Simulation summary

Compound & Space group & System & experimental value & Theory & Remark & Result \\
\hline
Mg2Zn5O7 & Imm2 & Imm2 order with 43% unlike pairs & - & vdW-DF & - & computed band gap Eg 1.45 eV \\
Se2Ti & #194 & - & Se2Ti (P-3m1): volume 21.80 Å³/atom (diffraction) & r2SCAN+D3(BJ) & - & volume per atom 22.1 Å³ per atom \\
pyrochlore Lu2O7V2 & - & spins alternating (001) planes & - & DFT-PBEsol & - & volume per atom 10.9 Å³ per atom \\
TeZr2 & #63 & - & - & optB88-vdW & - & D(E) averaged from about 0.2 eV below to about 0.2 eV above EF 0.704 states/eV per atom \\
Mn3N2 & #139 & -3% uniaxial strain along [001] & unstrained Mn3N2 (I4/mmm): ordered moment 3.4 μB (for Mn, 11 K, neutron powder diffraction) & DFT-PBEsol & not the ground state & D(E) averaged from about 0.2 eV below to about 0.2 eV above EF 0.971 states/eV per atom; spin polarization near the Fermi level -7.42 %; maximum local spin moment 2.328 μ_B; axial stress under uniaxial loading (tensile positive) -0.749 GPa \\
MgNV3 & #221 & - & - & PET-OMat-S (machine-learned potential) & - & ΔHf -0.38 eV atom⁻¹ \\
Ru2Ir9Co & P4/mmm & -1.2% biaxial strain in the (001) plane & - & DFT-r2SCAN & doubtful & maximum local spin moment 2.028 μ_B \\
NiCrSb2 & P63/mmc & on the lattice of NiWSb2 & - & DFT-r2SCAN & - & total magnetic moment per atom 0.83 Bohr magnetons per atom \\
Co2Cr & #62 & - & - & DFT-HSE06 & - & computed band gap Eg 0.00 eV \\
Al4InNP4 & #44 & - & - & SOGGA11 & - & bulk modulus 96 GPa \\
NSc2YZn & #123 & - & - & DFT-HSE06 & - & lowest ω_opt(Γ) (< 0 if imaginary) 99.76 cm^-1 \\
1T-Te2V & #164 & +1% uniaxial strain along [0001] & - & rev-vdW-DF2 & doubtful & magnetocrystalline anisotropy per atom (positive favours an easy axis over an easy plane) -0.203 meV atom⁻¹ \\